DFT results

Crystal, Symmetry, System, experiment, Theory, Remark, Result
Hf2GaC, R3m, "Ge_{Ga} defect, substitution level 1/7", -, optB88-vdW, -, density of states within about 0.4 eV of the Fermi level 0.334 states/eV per atom
Cs2WO2F4, C2/m, "(010) surface, 9.2 Å film", -, HISS, -, electron affinity 2.72 eV
YIrGa, Pnma, "(001) slab, film 15.4 angstroms in thickness", -, HSE06, -, computed band gap 0.00 eV
K2SrCd2O4, C2/m, -, -, r2SCAN+D3(BJ)-ATM, -, computed band gap 1.80 eV
ordered Cd0.2Zn0.8S0.4Te0.6, R3m, -, -, Stillinger-Weber (force field), -, volume 25.9 Å³/atom
Ta4Nb2Mo, Cmmm, -, -, PBEsol, -, longitudinal speed of sound in a polycrystal 4.475 km/s; transverse speed of sound in a polycrystal 1.917 km/s; elastic Debye temperature 247.4 K
delafossite CuGaO2, -, "vanadium at the Ga position, V doping level: 14.3%", "undoped CuGaO2 (R-3m): band gap = 2.55 eV (powder, optical absorption)", r2SCAN, -, computed widest gap near the Fermi level 0.972 eV; computed gap between filled and empty levels 0.972 eV
Pb2ClF5, I4mm, -, -, PET-MAD-S 1.6 (machine-learned potential), doubtful: the cell and its end members may not have kept one structure, energy of mixing from PbF3 and PbCl3 in the Fm-3m structure 1.039 meV/atom
SrAu3Si2, C2/m, -, -, r2SCAN, -, density of states within about 0.4 eV of the Fermi level 0.355 states/eV per atom
Ta2W3Mo2, R-3m, "(10-11) slab, film 11.4 angstroms in thickness", -, PBEsol, -, density of states within about 0.2 eV of the Fermi level 0.728 states/eV per atom
Cs5CuAs2, R-3m, "Ba substituting for Cs (14-fold site), 1 in 20", -, HSE06, -, change in volume per atom 4.155 %
Ti2Pd2GaSb, I-42d, -, -, LDA, doubtful: it includes the strain energy of another functional's geometry, formation energy -0.60 eV/atom
Ti4AlSiN2, P-6m2, "(11-20) slab, film 7.4 angstroms in thickness", -, HSE06, doubtful: it includes the strain energy of another functional's geometry, surface energy 2.30 J/m2
MgLa2PtO6, P2_1/c, "(010) slab, film 5.6 angstroms in thickness", -, HSE06, -, electron affinity 4.21 eV
Ti5In6, Immm, -, -, HSE06, doubtful: it includes the strain energy of another functional's geometry, formation energy -0.13 eV/atom
ordered In0.2Al0.8N, Imm2, -, -, HSE06, -, lattice constant a 3.162 Å; lattice constant b 15.93 Å; lattice constant c 4.475 Å
TiAu2Zn2, Cmcm, "(110) slab, film 8.2 angstroms in thickness", -, r2SCAN, -, mean distance to the nearest neighbour 2.610 Å; distance between the film's outermost nuclei 7.024 Å; shortest distance between two atoms 2.554 Å
Ag2In2GeO6, C2/m, -, -, r2SCAN+D3(BJ)-ATM, -, volume 14.4 Å³/atom
RbLiZnS2, I-4m2, -, -, PBEsol, doubtful: it relaxed to a cell whose proportions differ from the given one's by over 8%, volume 21.0 Å³/atom
SrFeCoSi2, I-4m2, "(100) slab, film 5.9 angstroms in thickness", -, r2SCAN, -, net magnetic moment 0.59 μB/atom
Cr2GaC, R-3m, "(11-20) slab, film 8.5 angstroms in thickness", -, SevenNet-0 (machine-learned potential), -, surface energy 2.47 J/m2
Ti5O2, C2/c, "(001) slab, film 5.4 angstroms in thickness", -, PBEsol, -, density of states within about 0.2 eV of the Fermi level 1.020 states/eV per atom
Ni3Sb2As2, P2_1/c, "(010) slab, film 15.9 angstroms in thickness", -, BEEF-vdW, -, density of states within about 0.2 eV of the Fermi level 0.557 states/eV per atom
Ti2NbRh3, P4/mmm, "(110) slab, film 8.2 angstroms in thickness", -, LDA, -, computed band gap 0.00 eV